Crystal & Space group & Case & Theory & Remark & Result & lab value \\
\hline
BeSe & Fm-3m & - & PBEsol & - & modulus of rigidity (Hill average) 72.44 GPa; Hill-averaged Young's modulus 173.0 GPa; energy relative to zinc blende 477.4 meV atom⁻¹; ν_H 0.194; v_L (polycrystal) 6.150 km s⁻¹; polycrystalline transverse sound velocity 3.789 km s⁻¹ & - \\
tetragonal As2 Ni2 Sr1 & I4/mmm & at 1.5 GPa & PBE & - & calculated band gap 0.00 eV & As2 Ni2 Sr1 (I4/mmm) at ambient pressure: band gap 0 eV (a metal, no gap) \\
h-boron nitride & P6_3/mmc & - & non-SCC DFTB+LJ (tight binding) & - & effective mass of electrons 0.57 m_0 & - \\
Y2TlGaO6 & R3 & - & MACE-MPA-0 (machine-learned potential) & - & lowest ω_opt(Γ) (< 0 if imaginary) 91.79 cm⁻¹ & - \\
monoclinic ordered SbP0.5As1.5Ga & Pm & - & r2SCAN & - & m_h* (harmonic average over directions) 0.448 m_0 & - \\
CdZnSeTe & Pm & +2% biaxial strain in the (001) plane & PBEsol+D3 & - & calculated band gap 0.57 eV & - \\
orthorhombic Ag2 Co1 Cr1 F7 & Imma & - & PBE+U & - & lattice constant a 7.542 Å; b-axis lattice constant 10.50 Å; cell parameter along the c axis 7.771 Å & a = 7.349, b = 10.376, c = 7.683 Å (powder, on the paper's own axes) \\
orthorhombic Ag3 Cu2 Ga1 Pd2 & Pmmm & - & PBE & - & volume 15.3 Å³/atom & - \\
cubic perovskite barium tin oxide & - & - & HSE06 & - & calculated smallest direct gap 2.920 eV & smallest direct gap 3.5 eV (cubic perovskite, approximate) \\
marcasite-type ruthenium diantimonide & Pnnm & biaxial ε_∥ = +0.75%, (100) plane & PBEsol & - & volume 21.2 Å³/atom & unstrained RuSb2 (Pnnm): volume 21.05 Å³/atom (diffraction) \\
AlB2N3 & P3m1 & - & PBE & - & heat of formation -0.96 eV per atom & - \\
γ-gallium(II) selenide & R3m & - & r2SCAN & doubtful: it includes the strain energy of another functional's geometry & relative energy vs. the P63mc polymorph 0.19 meV atom⁻¹ & - \\
hexagonal ordered W0.5Mo0.5SSe & P-6m2 & at 8 GPa & optB88-vdW & - & volume 17.8 Å³/atom & - \\
tetragonal C2 Co6 Mg1 Ti1 & P4/mmm & ε_[100] = +1%, uniaxial & PBEsol & - & cell parameter along the c axis 7.437 Å; ρ 7.239 g/cm3; average nearest-neighbor distance ⟨d_NN⟩ 2.003 Å; d_min(Ti–first shell) 2.546 Å; distance from titanium to the furthest atom in its first coordination sphere 2.634 Å; average Poisson strain -0.228 % & - \\
orthorhombic Al3 As2 Sb1 & C222_1 & - & PET-OMat-S+D3(BJ) (machine-learned potential) & - & volume 24.7 Å³/atom & - \\
B2NP & Cm & +1.5% biaxial strain in the (001) plane & HSE06@PBE & - & calculated band gap 1.86 eV & - \\
monoclinic Lu1 O8 Sc1 Ta2 & P2 & - & WC & doubtful: it includes the strain energy of another functional's geometry & heat of formation -3.29 eV per atom & - \\
cubic In1 Li2 Sn1 & Fm-3m & at 8 GPa & PBEsol & - & lattice constant a 6.408 Å; ρ 6.245 g/cm3; average nearest-neighbor distance ⟨d_NN⟩ 2.775 Å; d_min(Li–first shell) 2.775 Å; distance from lithium to the furthest atom in its first coordination sphere 2.775 Å; ΔV/V_0 -13.62 % & - \\
monoclinic Cu1 Fe1 O7 V2 & C2 & - & PBEsol & - & lattice constant a 6.356 Å; b-axis lattice constant 8.325 Å; cell parameter along the c axis 5.020 Å; ρ 4.302 g/cm3; average nearest-neighbor distance ⟨d_NN⟩ 1.767 Å; β (conventional cell) 104.4 degrees & - \\
NaCuO2 & Cmcm & - & PBE & - & volume 14.0 Å³/atom & NaCuO2 (C2/m): volume 11.44 Å³/atom (diffraction) \\
GaPO4 & I-4 & - & PBEsol & - & static k value 4.7 & GaPO4 (P3121): static permittivity 6.1 (along a, constant stress) \\
orthorhombic tritantalum pentanitride & - & - & TPSS & - & m_h* (harmonic average over directions) 0.543 m_0 & - \\
rhombohedral ordered Sc0.6In0.4N & R-3m & ε_[0001] = -1.2%, uniaxial & PBEsol & - & average Poisson strain 0.251 % & - \\
cubic La2 Mn1 O6 Ti1 & Fm-3m & - & LDA & - & net magnetic moment μ 0.10 μ_B/atom & - \\